First-principles data

Bi2 Ca6 Ge1 in P-62m, no. 189 by r²SCAN+rVV10 -> largest atomic magnetic moment 0.14 Bohr magnetons, saturation magnetization 0.08 T, absolute DOS spin polarization at E_F 100 %, energy advantage of parallel spin alignment over the best alternative arrangement 47 meV per magnetic atom
F1 Fe4 O9 P1 Si1 in P2/m, no. 10 by r²SCAN+U -> largest atomic magnetic moment 3.94 Bohr magnetons, saturation magnetization 0.00 T, energy advantage of parallel spin alignment over the best alternative arrangement -66 meV per magnetic atom
C1 Eu6 F1 Sn2 in Fm-3m, no. 225 by r²SCAN -> largest atomic magnetic moment 6.61 Bohr magnetons, saturation magnetization 1.79 T, absolute DOS spin polarization at E_F 97 %, energy advantage of parallel spin alignment over the best alternative arrangement 7 meV per magnetic atom
Mn2 Ni1 O6 Os1 in P21/c, no. 14 by r²SCAN+U -> largest atomic magnetic moment 4.09 Bohr magnetons, saturation magnetization 1.12 T, absolute DOS spin polarization at E_F 82 %, energy advantage of parallel spin alignment over the best alternative arrangement 7 meV per magnetic atom
Ge2 Mn3 Pd3 in P-62m, no. 189 by r²SCAN -> largest atomic magnetic moment 3.87 Bohr magnetons, saturation magnetization 1.15 T, absolute DOS spin polarization at E_F 16 %, energy advantage of parallel spin alignment over the best alternative arrangement 108 meV per magnetic atom
Bi1 K1 O6 Tc2 in R3, no. 146 by HSE06+D3 -> largest atomic magnetic moment 1.61 Bohr magnetons, saturation magnetization 0.00 T, energy advantage of parallel spin alignment over the best alternative arrangement -206 meV per magnetic atom
Fe1 Lu2 Mn1 O6 in P21/c, no. 14 by r²SCAN+U (remark: the magnetic order is undecided) -> largest atomic magnetic moment 3.89 Bohr magnetons, saturation magnetization 0.00 T, energy advantage of parallel spin alignment over the best alternative arrangement -82.2 meV per magnetic atom
Ba1 Co2 La1 O6 in P42/mmc, no. 131 by r²SCAN -> largest atomic magnetic moment 2.63 Bohr magnetons, saturation magnetization 0.50 T, energy advantage of parallel spin alignment over the best alternative arrangement 20 meV per magnetic atom; vs experiment: Ba0.5La0.5CoO3 (P4/mmm): saturation moment per atom 0.4 μB (5 K, SQUID magnetometry)
Al1 C1 Mn3 in Pm-3m, no. 221 by GGA-PBE -> largest atomic magnetic moment 1.16 Bohr magnetons, saturation magnetization 0.82 T, absolute DOS spin polarization at E_F 42 %, energy advantage of parallel spin alignment over the best alternative arrangement 10 meV per magnetic atom; vs experiment: ordered moment 1.25 μB (perovskite type, for Mn), net moment 0.72 μB/atom (extrapolated to 0 K, from the saturation magnetisation, on an induction-melted alloy)
Al2 Co1 Fe1 in I4/mmm, no. 139 by r²SCAN -> largest atomic magnetic moment 1.96 Bohr magnetons, saturation magnetization 0.00 T, absolute DOS spin polarization at E_F 0.0 %
As1 K1 Mn4 Se3 in Amm2, no. 38 by r²SCAN -> largest atomic magnetic moment 4.02 Bohr magnetons, saturation magnetization 0.00 T, energy advantage of parallel spin alignment over the best alternative arrangement -431 meV per magnetic atom
monoclinic Li2MnO3 by r²SCAN+U (remark: the magnetic order is undecided) -> largest atomic magnetic moment 2.61 Bohr magnetons, saturation magnetization 0.00 T, energy advantage of parallel spin alignment over the best alternative arrangement 0.0 meV per magnetic atom; vs experiment: ordered moment 2.29 μB (for Mn, roughly, at 10 K, by neutron diffraction, on a single crystal)
Al1 Fe1 O8 Sb2 in P2/m, no. 10 by HSE -> largest atomic magnetic moment 4.06 Bohr magnetons, saturation magnetization 0.00 T, energy advantage of parallel spin alignment over the best alternative arrangement -8 meV per magnetic atom
Mn1 Mo1 O6 V1 in Pc, no. 7 by r²SCAN -> largest atomic magnetic moment 3.41 Bohr magnetons, saturation magnetization 0.75 T, absolute DOS spin polarization at E_F 100 %, energy advantage of parallel spin alignment over the best alternative arrangement 23 meV per magnetic atom
Fe1 Na1 O2 in C2/c, no. 15 by r²SCAN+U -> largest atomic magnetic moment 3.88 Bohr magnetons, saturation magnetization 0.00 T, energy advantage of parallel spin alignment over the best alternative arrangement -131.6 meV per magnetic atom; vs experiment: Fe1 Na1 O2 (R-3m): saturation moment per atom 1.25 μB (in a saturating field, pulsed-field magnetization to 25 T); Fe1 Na1 O2 (β, Pna21): ordered moment 4.2 μB (for Fe, 290 K)
Ag1 Li1 O4 V1 in I212121, no. 24 by r²SCAN (remark: the magnetic order is undecided) -> largest atomic magnetic moment 0.46 Bohr magnetons, saturation magnetization 0.14 T, energy advantage of parallel spin alignment over the best alternative arrangement 0.9 meV per magnetic atom